YCoBi2 (P4/nmm, tetragonal) by r2SCAN meta-GGA => magnetization M 0.30 Bohr magnetons per atom
Co4Fe2AlGa (P4/mmm), 1 + 1 superlattice by DFT (PBEsol) => VRH shear modulus G 103.9 GPa, Young's modulus (Voigt–Reuss–Hill average) 268.1 GPa, Poisson's ratio (Voigt–Reuss–Hill average) 0.290, polycrystalline longitudinal elastic wave velocity v_l 6.524 km s⁻¹, shear sound speed (polycrystalline) 3.547 km s⁻¹, Debye temperature from elastic wave velocities 527.1 K
BaSrCa2Ag2 (Amm2, orthorhombic), 1/1 superlattice by r2SCAN meta-GGA => DOS within ~0.4 eV of E_F 0.866 states/eV per atom
Pt2Rh2CuAl3 (Pmmm, orthorhombic), 3/3 superlattice by r2SCAN meta-GGA => mass density 11.32 g cm⁻³, mean nearest-neighbor separation 2.563 Å, a-axis lattice constant 3.230 Å, cell length b 8.191 Å, lattice parameter c 12.31 Å, Rh–neighbour distance averaged over the 8 closest atoms 2.595 Å
In2AlGaSe6 (R3m, rhombohedral), 2/2 superlattice by r2SCAN+D3(BJ) => electron effective mass m* 0.17 mₑ
Cr2NiB2 (Immm) by RPA@r2SCAN => E_f -0.35 eV/atom
CsCl-type ScPd by DFT (PBEsol) => a-axis lattice constant 3.267 Å, mass density 7.211 g cm⁻³, mean nearest-neighbor separation 2.829 Å, Pd–neighbour distance averaged over the 8 closest atoms 2.829 Å; vs measured: a = 3.283 Å (experimental lattice constant quoted from earlier work)
Cu3Au-type MnNi3 by PBEsol+DMFT => largest long-lived d-shell local moment in the paramagnetic state 3.339 μB, max. d-shell μ_inst 3.542 μB